CsCl-type ThSe by DFT-PBEsol -> phonon-limited resistivity at 300 K 5 μΩ cm
tetragonal Pd2LuLi (space group I4/mmm) by DFT (r2SCAN) -> density 9.64 g/cm³, cohesive energy 4.24 eV/atom, states at Fermi level 0.322 per eV per atom
orthorhombic TiZnMgO4 (space group Imma) by DFT (r2SCAN) -> formation energy -2.8 eV/atom
tetragonal NaCsO (space group P4/nmm) by a calculation of effective masses (r2SCAN on HSE06's structure, without spin-orbit coupling) -> mean hole mass in r2SCAN 4.71 mₑ, density-of-states mass of the electrons 0.42 mₑ, electron mass in the lightest direction 0.41 mₑ, electron mass in the heaviest direction 0.45 mₑ, electrons' distance to the next band at their edge 1.62 eV, density-of-states mass of the holes 16.57 mₑ
cubic Be2CuRh (space group Fm-3m) by DFT (r2SCAN) -> calculated band gap 0.0 eV
tetragonal RuTcCaP2 (space group I-4m2) by DFT (r2SCAN) -> volume 16 Å³/atom
tetragonal CsBr2F (space group P4/mmm) by hybrid DFT (HSE06) -> calculated least direct gap 3.15 eV
orthorhombic In2Ca3P4 (space group Pnnm) by DFT (r2SCAN) -> calculated band gap 1.1 eV
cubic CaTe3 (space group Im-3m) by DFT (r2SCAN) -> volume 33 Å³/atom
hexagonal ReSc2C3 (space group P6_3/mmc) by DFT (r2SCAN) -> density 7.63 g/cm³, energy above competing phases 224 meV/atom, cohesive energy 6.76 eV/atom, states at Fermi level 0.33 per eV per atom
monoclinic Sb2O6Te (space group P2_1) by hybrid DFT (HSE06) -> calculated least direct gap 4.44 eV
hexagonal Ni2YKP2 (space group P6_3/mmc) by DFT (r2SCAN) -> formation energy -0.9 eV/atom
hexagonal MoH2 (space group P6_3mc) by DFT (r2SCAN) -> volume 7 Å³/atom
tetragonal Ni12P5 by DFT (r2SCAN) -> share of sunlight that a flat surface absorbs 44 %, plasmonic quality −ε1/ε2 at 633 nm 0.15, reflectance at 633 nm 55 %, contrast of the reflectance between polarisations at 633 nm 4 points, ratio of the second-greatest to the greatest of the three principal plasma energies 0.84, transmittance of daylight through a film 10 nm thick 28 %
LiSi(CN2)N (space group P3m1) by DFT (r2SCAN) -> mean electron effective mass 0.63 m_e
cubic Tl4Pd4Ca3 (space group I-43m) by DFT (r2SCAN) -> net magnetic moment 0.0 μB/atom
tetragonal GaLaBaO4 (space group I4mm) by hybrid DFT (HSE06) -> calculated band gap 4.4 eV
rhombohedral Y2AgKS4 (space group R-3m) by DFT (r2SCAN) -> density-of-states mass of the electrons 2.129 mₑ, electron mass in the lightest direction 0.667 mₑ, electron mass in the heaviest direction 1.948 mₑ, electrons' distance to the next band at their edge 0.30 eV, density-of-states mass of the holes 3.397 mₑ, hole mass in the lightest direction 1.33 mₑ
monoclinic TiZnHo2O6 (space group P2_1/c) by DFT-PBEsol (remark: without LO-TO splitting) -> highest zone-center phonon frequency 706 cm-1
CaV2O6 (space group C2/m) by r2SCAN+rVV10 (remark: without LO-TO splitting) -> highest zone-center phonon frequency 994 cm-1; vs measured: highest zone-centre phonon = 958 cm⁻¹ (powder, Raman spectroscopy)
orthorhombic PbBrCl (space group Pnma) by r2SCAN+rVV10 -> static dielectric constant 46
orthorhombic GaCaSr2 (space group Cmcm) by DFT (r2SCAN) -> density 3.00 g/cm³, cohesive energy 2.37 eV/atom
tetragonal Ni2SrSi2 (space group I4/mmm) by r2SCAN, for the best-conducting or the mean polarisation -> energy of the lowest plasmon for the best-conducting or the mean polarisation 15.16 eV
TlCuSe (space group Pnma) by r2SCAN+rVV10 -> calculated least direct gap 0.49 eV